formula  symmetry  case  functional  result  observed
tetragonal Ti₄NbN₅  I4/m, #87  -  r²SCAN  atomic volume 10 Å³ per atom  -
tetragonal Li₄IrO₄  I4/m, #87  (101) slab  r²SCAN  DFT-r2SCAN OH adsorption energy 1.06 eV; DFT-r2SCAN OOH adsorption energy 4.03 eV; ΔE_ad(OH) − ΔE_ad(OOH) from DFT with r²SCAN -2.967 eV  -
monoclinic PbCd₁₁(CN₂)₁₂  C2/m, #12  -  B3LYP  crystallographic density D_x 4.73 g/cm^3; E_compound − E_competing phases 95 meV per atom  -
orthorhombic LaSb₂  Cmce, #64  -  r2SCAN+rVV10  average energy of a set of vacancies 1.54 eV  -
monoclinic Sc₄SiTe₃  P2/c, #13  -  r2SCAN+rVV10  modulus of rigidity 42 GPa; Young's modulus (Y) 106 GPa  -
Mg2NF  I41/amd  -  HSE06  net magnetization 0.0 Bohr magnetons per atom  -
YCrO4F  C2/m  -  HSE06  calculated minimum direct band gap 3.96 eV; calculated electronic band gap E_g with SOC included 3.78 eV  -
orthorhombic K₂ZnSiO₄  Pca2₁, #29  -  the study of doping limits (r2SCAN, against HSE06's band edges)  n-type doping limit below the CBM 1.22 eV  -
MgO  Fm-3m  -  DD-r2SCANH  calculated band gap 8.7 eV  band gap = 7.8 eV
rhombohedral LiBiZn₁₄Ge₁₆O₄₈  R3, #146  non-spin-polarized  r2SCANh  E_form -1.8 eV per atom  -
hexagonal YInO₃  P6₃cm, #185  -  r2SCAN+rVV10  hole polaron level above the VBM 1.24 eV; E_ST (hole) 0.345 eV  -
orthorhombic NdMg₂Ga₄  Immm, #71  -  r²SCAN  E_form -0.4 eV per atom  -
monoclinic HfNb₆Mo₂  C2/m, #12  (11-2) slab  r²SCAN  surface energy σ 2.5 J m⁻²  -
trigonal SrGe₂  P-3m1, #164  (01-11) slab  r2SCAN+rVV10  work function 3.8 eV  -
alpha-Mg₃N₂  -  -  r²SCAN  B_0 119 GPa  -
rhombohedral Li₂Ga₃SbO₈  R-3m, #166  (01-12) slab  r²SCAN  surface energy σ 1.2 J m⁻²  -